First-principles data

With r²SCAN, we obtain for Ti3WZn2 in P4/mmm, tetragonal an e-ph resistivity at 300 K (I ∥ ab) of 29.16 μΩ cm, a phonon resistivity ρ_ph parallel to c at T = 300 K of 86.80 μΩ cm, an e-ph coupling constant of 0.378 and an electron mean free path at 300 K of 4.024 nm.
With HSE12s, we obtain for Al3GeSr2 in R-3m, rhombohedral (in the Sr2Al3Sn lattice) an average DOS within approximately ±0.2 eV of the Fermi level of 0.374 states/eV per atom.
Calculations on hcp ruthenium in P63/mmc, hexagonal with PET-OMAD-S (machine-learned potential) (remark: without LO-TO splitting) yield an ω_max(Γ) of 254 cm^-1.
Calculations on AlGa3N4 in Amm2, orthorhombic (uniaxially strained by -1.5% along [001]) with PBEsol+D3(BJ) yield a theoretical band gap of 2.30 eV. Experimentally, AlGa3N4 (alloy, P63mc) has a band gap of 3.95 eV (film, 106 nm, 300 K, spectroscopic ellipsometry).
Calculations on Ti2V3Fe in R-3m with r²SCAN yield a cell volume per atom of 14.0 A^3/atom.
Calculations on Ta3Ni in P4/mmm with OFR2 yield a cell volume per atom of 16.0 A^3/atom.
With optB88-vdW, we obtain for Ca3In3S3ICl2 in Cm a harmonic average of the effective mass of holes over crystal directions of 0.691 m₀.
With PBEsol, we obtain for PbY in Cmcm, orthorhombic an average DOS within approximately ±0.2 eV of the Fermi level of 0.593 states/eV per atom and an average Fermi velocity of 4.573 10⁵ m/s.
Calculations on B8 barium oxide (uniaxially strained by -2.4% along [1-100]) with PBEsol+D3(BJ)+SOC yield a strain energy E_s of 2.637 meV/atom and a uniaxial stress (tension positive) of -1.778 GPa.
With r²SCAN, we obtain for InLuPd4 in F-43m, cubic an average DOS within approximately ±0.2 eV of the Fermi level of 0.509 states/eV per atom.
Calculations on sodium hexafluorotantalate in Fm-3m, cubic with MS-B86bl yield an enthalpy of formation of -3.09 eV atom⁻¹.
With PBEsol, we obtain for GaN5Sc4 in Immm, orthorhombic a harmonic average of the effective mass of holes over crystal directions of 0.405 m₀, a G_Hill of 143.7 GPa, a modulus of elasticity (Hill average) of 351.9 GPa, a VRH Poisson's ratio of 0.224 and a longitudinal sound speed in the polycrystalline material of 9.088 km/s.
With SevenNet-0 (machine-learned potential), we obtain for Ga4InN5 in Immm, orthorhombic an enthalpy of formation of 0.01 eV atom⁻¹.
Calculations on PdTi in P4/mmm, tetragonal with PBEsol+DMFT yield a theoretical band gap of 0.00 eV.
With PET-OMat-S (machine-learned potential), we obtain for La2Mn2O3Se2 in I4/mmm, tetragonal (remark: without LO-TO splitting) an ω_max(Γ) of 464 cm^-1.
With r2SCAN+rVV10+SOC, we obtain for C7Si4Zr3 in R3m, rhombohedral an electron effective mass m* of 0.55 m₀.
Calculations on Al2InN4Y in I-4, tetragonal ((001) biaxial strain, ε = +4.5%) with PBEsol (remark: without LO-TO splitting) yield an ω_max(Γ) of 665 cm^-1.
With PBEsol, we obtain for Al7AsInN5P2 in Pm, monoclinic a B_0 of 120 GPa.
Calculations on Ca2CdTeO6 in R3 with SevenNet-l3i5+D3(BJ) (machine-learned potential) yield an enthalpy of formation of -2.05 eV atom⁻¹.
Calculations on Fe4MgTi in F-43m, cubic with EAM (force field) yield a B_0 of 158 GPa.
With GAM, we obtain for Na2CdSnTe4 in I-4 an enthalpy of formation of -0.47 eV atom⁻¹.
Calculations on Mo2Se5Te3Ti2 in P3m1, trigonal ((0001) biaxial strain, ε = +2%) with SCAN yield an average DOS within approximately ±0.4 eV of the Fermi level of 0.306 states/eV per atom.
Calculations on Hg2STe4Zn3 in R3m, rhombohedral with PET-OMAD-S+D3(BJ) (machine-learned potential) (remark: without LO-TO splitting) yield an ω_max(Γ) of 311 cm^-1.
Calculations on Ca2F2GeTe2 in P-4m2, tetragonal with PBEsol yield a minimum optical phonon frequency ω_min at the Γ point (imaginary modes negative) of 32.64 cm^-1, a direction-averaged optical dielectric constant of 7.739 and an orientationally averaged refractive index in the long-wavelength limit of 2.782.